First-principles data

Formula & Symmetry & System & observed & Theory & Remark & top zone-centre optical mode [1/cm] \\
\hline
trigonal InScO$_{3}$ & P3m1, #156 & - & - & SevenNet-0 (machine-learned potential) & without LO-TO splitting & 552 \\
orthorhombic Mg$_{3}$Cu$_{5}$ & C222, #21 & - & - & PET-MAD-S 1.6 (machine-learned potential) & without LO-TO splitting & 357 \\
trigonal CdMnS$_{2}$ & P3m1, #156 & with the lattice vectors of CdMnSe$_{2}$ & - & SevenNet-0 (machine-learned potential) & without LO-TO splitting & 231 \\
trigonal Mg$_{3}$SSe$_{2}$ & P3m1, #156 & uniaxial [11$\bar{2}$0] strain of -0.5% & - & PBE & without LO-TO splitting & 350 \\
trigonal In$_{3}$GaSe$_{2}$S$_{2}$ & P3m1, #156 & - & - & PET-OMat-S+D3(BJ) (machine-learned potential) & without LO-TO splitting & 286 \\
orthorhombic LaScSb$_{4}$ & Amm2, #38 & - & - & PET-OMat-S (machine-learned potential) & without LO-TO splitting & 164 \\
orthorhombic NbW$_{4}$ & Fmmm, #69 & - & - & PET-OMat-S (machine-learned potential) & without LO-TO splitting & 221 \\
trigonal ScInGa$_{2}$O$_{6}$ & P$\bar{3}$m1, #164 & - & - & r2SCAN & without LO-TO splitting & 687 \\
trigonal Hg$_{6}$SSe$_{4}$Te & P3m1, #156 & - & - & Stillinger-Weber (force field) & without LO-TO splitting & 331 \\
trigonal SiGe & P3m1, #156 & under biaxial strain of +1.6% in the (0001) plane, other dimensions fixed & Si0.5Ge0.5 (diamond-type random alloy, Fd-3m): highest zone-centre phonon = 490 cm⁻¹ (film, 300 K, Raman scattering) & PET-OMAD-S (machine-learned potential) & without LO-TO splitting & 456 \\
trigonal FeCo$_{2}$Ni & P3m1, #156 & - & - & MACE-MPA-0 (machine-learned potential) & without LO-TO splitting & 243 \\
CuAl & Pm-3m & - & - & PET-MAD-S 1.6 (machine-learned potential) & without LO-TO splitting & 258 \\
orthorhombic TiV$_{3}$O$_{8}$ & Pmmm, #47 & - & - & PET-OMat-S (machine-learned potential) & without LO-TO splitting & 770 \\
trigonal In$_{3}$Ga$_{3}$N$_{4}$As$_{2}$ & P3m1, #156 & - & - & PET-OMAD-S (machine-learned potential) & without LO-TO splitting & 584 \\
orthorhombic TaWMo$_{2}$ & Cmm2, #35 & - & - & MACE-MPA-0 (machine-learned potential) & without LO-TO splitting & 225 \\
trigonal GaAl$_{2}$Br$_{9}$ & P$\bar{3}$m1, #164 & - & - & PET-MAD-S 1.6 (machine-learned potential) & without LO-TO splitting & 297 \\
plattnerite (PbO$_{2}$) & - & uniaxial [110] strain of +1.6% & unstrained PbO2 (P42/mnm): highest zone-centre phonon = 653 cm⁻¹ (Raman) & PBE & without LO-TO splitting & 570 \\
cubic perovskite BaMoO3 & Pm-3m & at 10 GPa & - & PET-MAD-S 1.6 (machine-learned potential) & without LO-TO splitting & 603 \\
KCdSb & P4/nmm & -3% biaxial strain in the (001) plane & - & LDA & without LO-TO splitting & 164 \\
cubic PdMg$_{3}$ & Pm$\bar{3}$m, #221 & - & - & PET-OMat-S (machine-learned potential) & without LO-TO splitting & 305 \\
NiBrI & - & 2D slab, with the lattice vectors of NiClI & - & PBEsol & without LO-TO splitting & 196 \\
monoclinic HfSe$_{2}$ & P2$_{1}$/c, #14 & (100) in-plane biaxial strain of +2% & - & r2SCAN & without LO-TO splitting & 237 \\
B4AlNAs4 & R3m & - & - & GFN1-xTB (tight binding) & without LO-TO splitting & 828 \\
rhombohedral W$_{4}$Ti & R$\bar{3}$m, #166 & - & - & EAM (force field) & without LO-TO splitting & 303 \\